{"formula": "aluminum arsenate", "sg": "P-42_1m", "xc": "r²SCAN", "mean atomic volume [A^3/atom]": 8.9, "experiment": "AlAsO4 (P3121): volume 13.68 Å³/atom (diffraction)"}
{"formula": "Nb42Hf7Ge23", "sg": "Pm", "case": "neutral vacant Nb site, Nb-rich", "xc": "r²SCAN", "formation energy E_f [eV]": 0.11}
{"formula": "PdCdLa2O6", "sg": "P2_1/c", "xc": "derived from HSE06, and from the study of doping limits (r2SCAN, against HSE06's band edges)", "Fermi energy range ΔEF between the two doping limits [eV]": 1.16}
{"formula": "PtCa", "sg": "P6_3/mmc", "case": "reaction: uptake_O2", "xc": "the RPA on a reaction (on r2SCAN's orbitals)", "RPA energy release (−ΔE) for the O2 uptake reaction [eV per molecule]": 11.47}